Simulation summary

* Rb13LiAg7Tb7Cl42 (R3): DFT-HSE06 (remark: 4f levels left out) calculated energy gap 5.2 eV
* Ba3AlAs3 (Cmce): r²SCAN+rVV10 calculated energy gap 0.9 eV
* SrMg2N2 (P-3m1): DFT-HSE06 calculated energy gap 3.0 eV
* Li8Zr7N12 (C2/m): DFT-r2SCAN calculated energy gap 1.5 eV
* Mg3CdTe3S (R3m): HSE06+D3 calculated energy gap 2.6 eV
* Ti25W5N29 (P4/m): DFT-r2SCAN calculated energy gap 0.0 eV
* CdSb2O6 (P-31m): DFT-HSE06 calculated energy gap 3.5 eV [observed: optical gap = 3.48 eV (at an unstated temperature, from a diffuse-reflectance Tauc plot, on a powder)]
* K2PdSiTe4 (I4/mcm): DFT-HSE06 calculated energy gap 1.6 eV
* CsTi2ZnSb5 (Cmmm): r²SCAN+rVV10 calculated energy gap 0.0 eV
* Sr3Mg3Sb4 (I-43d): DFT-HSE06 calculated energy gap 1.4 eV
* Be2MnN2 (P-3m1): DFT-r2SCAN calculated energy gap 1.6 eV
* Ba2Cu2ZnO2Te2 (Cmce): HSEsol calculated energy gap 1.9 eV
* Sb2Po3 (C2/m): DFT-HSE06 calculated energy gap 0.0 eV
* Li8Sr8Mg2Ga8Al13SiN31 (P1): DFT-HSE06 calculated energy gap 3.2 eV
* Zn2SnS4 (I-4): DFT-HSE06 calculated energy gap 2.6 eV
* Li7BiS2 (Pnma): HSE06 with spin-orbit coupling calculated energy gap 2.2 eV
* MnRhZnSn (I-4m2): DFT-r2SCAN calculated energy gap 0.0 eV
* Cs2CaH2Cl2 (I4/mmm): DFT-HSE06 calculated energy gap 5.2 eV
* TbYB4 (P6/mmm): r²SCAN+rVV10 (remark: 4f levels left out) calculated energy gap 0.0 eV
* K3Cu3P2 (R-3m): DD-r²SCANH with spin-orbit coupling calculated energy gap 2.3 eV
* Na2PaBr6 (Pnnm): r²SCAN+rVV10 calculated energy gap 1.3 eV
* Sn2SbTe (R-3m): r²SCAN+rVV10 calculated energy gap 0.0 eV
* Si2H2S3 (P-421c): HSE06+D3 calculated energy gap 4.2 eV
* CdInBr3 (Pnma): an optimally tuned hybrid with spin-orbit coupling calculated energy gap 3.3 eV